First-principles data

Crystal  Symmetry  System  Method  Remark  Result  expt.
Ge3N4  P31c  Si substituting for Ge (site 2 of 2), 1 in 12  DFT-PBEsol  -  calculated widest DOS gap near the Fermi level EF 2.333 eV; calculated E_gap (HOMO-LUMO) 2.333 eV  -
SnPtS₄  P2/m, no. 10  neutral vacant S site (next to 1 Pt and 2 Sn), 24 atoms per supercell  PBE+D3(BJ)  -  calculated widest DOS gap near the Fermi level EF 0.845 eV; calculated E_gap (HOMO-LUMO) 0.845 eV  -
SnGeO₂  P4/nmm, no. 129  neutral vacant O site (next to 4 Sn), 32 atoms per supercell  HSE06@PBE  doubtful  calculated widest DOS gap near the Fermi level EF 0.596 eV  -
Hf₃SnS₈  P-3m1, no. 164  neutral vacant Hf site (site 1 of 2), 36 atoms per supercell  PBE+D3(BJ)  -  calculated widest DOS gap near the Fermi level EF 0.764 eV; calculated E_gap (HOMO-LUMO) 0.764 eV  -
HfSnS₃Se  P3m1, no. 156  neutral Se antisite on the Sn site, 24 atoms per supercell  PBE0@PBE  -  calculated widest DOS gap near the Fermi level EF 2.032 eV; calculated E_gap (HOMO-LUMO) 2.032 eV  -
Na3As-type lithium phosphide  -  substitutional S on the P site, 1 out of 6  DFT (r2SCAN)  doubtful: the moment doesn't fit the electron count, so bands are partly filled on this k-mesh  calculated widest DOS gap near the Fermi level EF 0.837 eV; calculated E_gap (HOMO-LUMO) 0.000 eV  -
arsenic triselenide  C2/m, no. 12  neutral vacant Se site (site 3 of 3), 30 atoms per supercell  LAK  -  calculated widest DOS gap near the Fermi level EF 0.668 eV; calculated E_gap (HOMO-LUMO) 0.668 eV  As2Se3 (P21/c): band gap 1.99 eV (an indirect gap, at 10 K, by electroabsorption, on a single crystal)
zinc-blende CdTe  F-43m  Hg substituting for Cd, 1 in 16  HSE06@PBE  -  calculated widest DOS gap near the Fermi level EF 1.223 eV; calculated E_gap (HOMO-LUMO) 1.223 eV  undoped CdTe (cubic, F-43m): band gap 1.45 eV
GaAl₆As₇  Cm, no. 8  neutral Ga antisite on the Al site (site 2 of 6), 42 atoms per supercell  HSE06@PBE  doubtful  calculated widest DOS gap near the Fermi level EF 1.899 eV  -
chalcopyrite ZnGeAs2  I-42d  under +3% of biaxial strain in the (001) plane  r²SCAN+rVV10  -  calculated widest DOS gap near the Fermi level EF 0.274 eV; calculated E_gap (HOMO-LUMO) 0.274 eV  unstrained ZnGeAs2 (chalcopyrite, I-42d): band gap 1.15 eV (300 K)
GeSi9  Cm  B substituting for Si (site 1 of 5), 1 in 27  GFN1-xTB (tight binding)  -  calculated widest DOS gap near the Fermi level EF 0.466 eV; calculated E_gap (HOMO-LUMO) 0.000 eV  -
Al₃GaO₆  Cm, no. 8  substitutional N on the O site (site 3 of 6), 1 out of 24  DFT-PBEsol  -  calculated widest DOS gap near the Fermi level EF 3.176 eV; calculated E_gap (HOMO-LUMO) 0.429 eV  Al3GaO6 (alloy, R-3c): band gap 7.88 eV (film, XPS energy-loss onset)
InAlN₂  P3m1, no. 156  -  DFT (LDA)  -  calculated widest DOS gap near the Fermi level EF 1.079 eV; calculated E_gap (HOMO-LUMO) 1.079 eV  Al0.5In0.5N (alloy, wurtzite, P63mc): optical gap 2.56 eV (film, sputtered on sapphire, degenerate n-type 10^20-10^21 cm-3, Burstein-Moss shifted)
In₃AlS₆  R3, no. 146  substitutional Hg on the In site (site 1 of 3), 1 out of 9  DFT (r2SCAN)  doubtful: the moment doesn't fit the electron count, so bands are partly filled on this k-mesh  calculated widest DOS gap near the Fermi level EF 1.272 eV; calculated E_gap (HOMO-LUMO) 0.000 eV  -
In₃GaSe₃S  P3m1, no. 156  -  PBE+D3(BJ)  -  calculated widest DOS gap near the Fermi level EF 0.361 eV; calculated E_gap (HOMO-LUMO) 0.361 eV  -
alumina  R3m, no. 160  with -2% equibiaxial strain applied parallel to (0001)  HSE06@PBE  -  calculated widest DOS gap near the Fermi level EF 6.127 eV; calculated E_gap (HOMO-LUMO) 6.127 eV  unstrained Al2O3 (phase not stated): band gap 8.8 eV (approximate)
ZnAl2Se2Te2  C2  -  PBE0  -  calculated widest DOS gap near the Fermi level EF 2.981 eV; calculated E_gap (HOMO-LUMO) 2.981 eV  -
lithium orthothioborate  Pnma, no. 62  substitutional Si on the B site, 1 out of 4  hybrid DFT (HSE06)  doubtful  calculated widest DOS gap near the Fermi level EF 1.999 eV  -
Rb3NbO8  I-42m  neutral Rb vacancy (8-fold site), 24-atom cell  DFT (LDA)  -  calculated widest DOS gap near the Fermi level EF 2.502 eV; calculated E_gap (HOMO-LUMO) 0.000 eV  -
Ta₂Br₅Cl₃  Cm, no. 8  neutral vacant Br site (site 2 of 3), 30 atoms per supercell  PBE+D3(BJ)  -  calculated widest DOS gap near the Fermi level EF 0.799 eV; calculated E_gap (HOMO-LUMO) 0.047 eV  -
GeSiO₄  Cc, no. 9  neutral vacant Ge site (site 1 of 2), 24 atoms per supercell  HSE06@PBE  -  calculated widest DOS gap near the Fermi level EF 2.501 eV; calculated E_gap (HOMO-LUMO) 1.243 eV; net spin magnetization integrated over the cell 3.999 μB; largest on-site spin moment 0.568 μB  -
zinc blende gallium arsenide  F-43m, no. 216  -  HSE06@PBE  -  calculated widest DOS gap near the Fermi level EF 0.755 eV; calculated E_gap (HOMO-LUMO) 0.755 eV  band gap 1.4 eV (zincblende)
SnSi₇C₈  Pm, no. 6  substitutional N on the C site (site 2 of 8), 6.25% N doping  DFT (r2SCAN)  -  calculated widest DOS gap near the Fermi level EF 1.817 eV; calculated E_gap (HOMO-LUMO) 0.000 eV  -
tungsten disulfide  -  neutral vacant W site in a sheet, 36 atoms per supercell  hybrid DFT (HSE06)  doubtful  calculated widest DOS gap near the Fermi level EF 0.796 eV  -
CuHgSBr  Pmma  Se substituting for Br (site 1 of 2), 12.5% Se  HSEsol  -  calculated widest DOS gap near the Fermi level EF 0.877 eV; calculated E_gap (HOMO-LUMO) 0.294 eV; net spin magnetization integrated over the cell 1 μB; largest on-site spin moment 0.226 μB  -
La₅YO₉  Cm, no. 8  neutral vacant La site (site 1 of 5), 45 atoms per supercell  PBE0  -  calculated widest DOS gap near the Fermi level EF 3.883 eV; calculated E_gap (HOMO-LUMO) 1.596 eV; net spin magnetization integrated over the cell 3 μB; largest on-site spin moment 0.697 μB  -
Li₄AgCl₅  I4/mmm, no. 139  -  hybrid DFT (HSE06)  -  calculated widest DOS gap near the Fermi level EF 3.316 eV; calculated E_gap (HOMO-LUMO) 3.316 eV  -
Pb₅SSe₂Te₂  Cm, no. 8  substitutional As on the Te site (site 1 of 2), 1 out of 6  DFT-PBEsol  -  calculated widest DOS gap near the Fermi level EF 0.229 eV; calculated E_gap (HOMO-LUMO) 0.000 eV  -
Mg₂SSe  P3m1, no. 156  substitutional Br on the Se site (site 1 of 2), 1 out of 8  DFT-PBE  -  calculated widest DOS gap near the Fermi level EF 2.494 eV; calculated E_gap (HOMO-LUMO) 0.000 eV  -
gallium selenide  -  neutral vacant Ga site in a sheet, 32 atoms per supercell  DFT (r2SCAN)  -  calculated widest DOS gap near the Fermi level EF 1.393 eV; calculated E_gap (HOMO-LUMO) 0.000 eV  -
ScGaN₂  R-3m, no. 166  -  hybrid DFT (HSE06)  -  calculated widest DOS gap near the Fermi level EF 2.714 eV; calculated E_gap (HOMO-LUMO) 2.714 eV  -
GeSiN₂O  Cc, no. 9  -  SCAN  -  calculated widest DOS gap near the Fermi level EF 4.223 eV; calculated E_gap (HOMO-LUMO) 4.223 eV  -